First-principles data

monoclinic TaHfW2N4 in Cm was studied in DFT (PBEsol), where its near-Fermi-level density of states (DOS, window half-width ≈ 0.4 eV) equals 0.263 states/eV per atom and its energy measured from that of the Pmm2 ordering with an unlike-pair fraction of 44% equals -3.339 meV per atom.
Ti2CoAl3 in Pmm2 was studied in DFT (r2SCAN), where its near-Fermi-level density of states (DOS, window half-width ≈ 0.4 eV) equals 0.625 states/eV per atom, its spin polarization near EF equals -2.85 % and its maximum local spin moment equals 1.326 μB.
In experiments on LaMn2Ge2 (ThCr2Si2-type tetragonal, I4/mmm), the ordered moment is 3.13 μB (for Mn, 28 K, powder neutron diffraction). Within DFT (r2SCAN), tetragonal LaMn2Ge2 in I4/mmm (FM state) is found to have a near-Fermi-level density of states (DOS, window half-width ≈ 0.4 eV) of 0.734 states/eV per atom, a spin polarization near EF of -12.19 % and a maximum local spin moment of 3.351 μB.
Sn4S5SeTe2 in Cm was studied in DFT (PBE) (remark: doubtful: the average over energy may be far from the value at the Fermi level itself, and can even change the other way), where its near-Fermi-level density of states (DOS, window half-width ≈ 0.4 eV) equals 0.182 states/eV per atom.
Experiment gives FeTe (P4/nmm) an ordered moment of 2.3 μB (for Fe, approximate). FeTe in Cmcm was studied in DFT (PBE), where its near-Fermi-level density of states (DOS, window half-width ≈ 0.4 eV) equals 1.135 states/eV per atom and its maximum local spin moment equals 0.767 μB.
Within DFT (PBEsol), CsW2S6 in Fd-3m is found to have a near-Fermi-level density of states (DOS, window half-width ≈ 0.4 eV) of 0.478 states/eV per atom.
trigonal TaMoS2Se2 in P3m1 (under biaxial strain of +3% in the (0001) plane) was studied in DFT (r2SCAN) (remark: doubtful: the average over energy may be far from the value at the Fermi level itself, and can even change the other way), where its near-Fermi-level density of states (DOS, window half-width ≈ 0.4 eV) equals 0.355 states/eV per atom.
trigonal CrTiMoN3 in P3m1 was studied in DFT (PBEsol) (remark: doubtful), where its near-Fermi-level density of states (DOS, window half-width ≈ 0.4 eV) equals 0.792 states/eV per atom.
Within DFT (PBE), rhombohedral LiPrTl2 in R-3m (under biaxial strain of -3.6% in the (10-10) plane) is found to have a near-Fermi-level density of states (DOS, window half-width ≈ 0.4 eV) of 1.308 states/eV per atom, a maximum local spin moment of 2.155 μB, an E_strain of 11.03 meV per atom and a mean in-plane stress (negative in compression) of -1.926 GPa.
monoclinic VZr4Ti3Si8 in Pm was studied in DFT (LDA), where its near-Fermi-level density of states (DOS, window half-width ≈ 0.4 eV) equals 0.463 states/eV per atom.
Within DFT (PBEsol), monoclinic HfNb5C3N3 in Cm is found to have a near-Fermi-level density of states (DOS, window half-width ≈ 0.4 eV) of 0.358 states/eV per atom.
Si6CGe5 in P3m1 was studied in DFT (r2SCAN), where its near-Fermi-level density of states (DOS, window half-width ≈ 0.4 eV) equals 0.063 states/eV per atom.
Within DFT (LDA), monoclinic WTi3S3Se5 in Pm is found to have a near-Fermi-level density of states (DOS, window half-width ≈ 0.4 eV) of 0.506 states/eV per atom.
Within BLYP, monoclinic Ru3IrO8 in C2/m (under biaxial strain of -0.75% in the (001) plane) is found to have a near-Fermi-level density of states (DOS, window half-width ≈ 0.4 eV) of 0.602 states/eV per atom, an E_strain of 1.143 meV per atom and a mean in-plane stress (negative in compression) of -2.171 GPa.
Within DFT (LDA), TaTi7Si8 in Pmmm is found to have a near-Fermi-level density of states (DOS, window half-width ≈ 0.4 eV) of 0.591 states/eV per atom.
Within RPBE, monoclinic Co4PtSi10 in C2/m is found to have a near-Fermi-level density of states (DOS, window half-width ≈ 0.4 eV) of 0.306 states/eV per atom.
Within DFT (PBE), monoclinic CuAlMo2Se8 in P2 is found to have a near-Fermi-level density of states (DOS, window half-width ≈ 0.4 eV) of 0.604 states/eV per atom.
Within DFT (PBEsol), TiMo3Ge8 in Pm is found to have a near-Fermi-level density of states (DOS, window half-width ≈ 0.4 eV) of 0.365 states/eV per atom.
Bi2Se in P-3m1 was studied in r2SCAN+D3(BJ), where its near-Fermi-level density of states (DOS, window half-width ≈ 0.4 eV) equals 0.462 states/eV per atom.
orthorhombic Hf4CN2 in Cmme was studied in PW91, where its near-Fermi-level density of states (DOS, window half-width ≈ 0.4 eV) equals 0.477 states/eV per atom.
Within DFT (LDA), SnReO5 in Amm2 (remark: doubtful) is found to have a near-Fermi-level density of states (DOS, window half-width ≈ 0.4 eV) of 0.352 states/eV per atom.
HfTiVN3 in P3m1 was studied in DFT (PBEsol), where its near-Fermi-level density of states (DOS, window half-width ≈ 0.4 eV) equals 0.512 states/eV per atom.
Fe3PtNi8 in Pmmm (+3% biaxial strain in the (001) plane, other dimensions held) was studied in DFT (PBEsol), where its near-Fermi-level density of states (DOS, window half-width ≈ 0.4 eV) equals 0.942 states/eV per atom, its spin polarization near EF equals -58.20 %, its maximum local spin moment equals 2.958 μB, its E_strain equals 27.14 meV per atom and its mean in-plane stress (negative in compression) equals 12.41 GPa.
tetragonal Be12Pt in I4/mmm was studied in DFT (PBE), where its near-Fermi-level density of states (DOS, window half-width ≈ 0.4 eV) equals 0.149 states/eV per atom.
Within DFT (LDA), trigonal In6N5P in P3m1 (+1.6% biaxial strain in (0001), no Poisson relaxation) is found to have a near-Fermi-level density of states (DOS, window half-width ≈ 0.4 eV) of 0.067 states/eV per atom.
rhombohedral Hf6TaC7 in R-3m was studied in rVV10, where its near-Fermi-level density of states (DOS, window half-width ≈ 0.4 eV) equals 0.189 states/eV per atom.
Within DFT (LDA), monoclinic MnFe2Ni3 in C2/m (under biaxial strain of -1.5% in the (100) plane) is found to have a near-Fermi-level density of states (DOS, window half-width ≈ 0.4 eV) of 1.300 states/eV per atom, a spin polarization near EF of 14.30 % and a maximum local spin moment of 2.121 μB.
Within DFT (PBEsol), monoclinic RuCo3NiSi10 in Cm (uniaxially strained by +2% along [010]) is found to have a near-Fermi-level density of states (DOS, window half-width ≈ 0.4 eV) of 0.362 states/eV per atom, an E_strain of 2.693 meV per atom and a σ (uniaxial, tension positive) of 3.410 GPa.
Within DFT (PBE), orthorhombic WCr2B3 in Amm2 is found to have a near-Fermi-level density of states (DOS, window half-width ≈ 0.4 eV) of 0.624 states/eV per atom.
rhombohedral Sc2Ge3Se6 in R3m was studied in rev-vdW-DF2, where its near-Fermi-level density of states (DOS, window half-width ≈ 0.4 eV) equals 0.202 states/eV per atom.
trigonal AlP2N3 in P3m1 (cell parameters taken from AlB2N3) was studied in PBE+D3(BJ), where its near-Fermi-level density of states (DOS, window half-width ≈ 0.4 eV) equals 0.151 states/eV per atom.
Within DFT (r2SCAN), tetragonal Sr3Co2O5Br2 in I4/mmm is found to have a near-Fermi-level density of states (DOS, window half-width ≈ 0.4 eV) of 0.460 states/eV per atom, a spin polarization near EF of -63.19 % and a maximum local spin moment of 2.680 μB.